Calculated properties

InAlTe3 (Cc); r²SCAN; static dielectric constant: 11.4
Cd$_3$ZnO$_4$ (Pmn2$_1$); HSE06; theoretical least direct gap: 1.30 eV; theoretical band gap with spin-orbit coupling: 1.29 eV; vs expt.: Cd3ZnO4 (alloy, Fm-3m): optical gap 2.8 eV
AlMoO3 (P21/m); r²SCAN+U; formation energy: -2.57 eV per atom
Cd4TeS3 (I-42m); r²SCAN+rVV10; volume: 27.2 Å³ per atom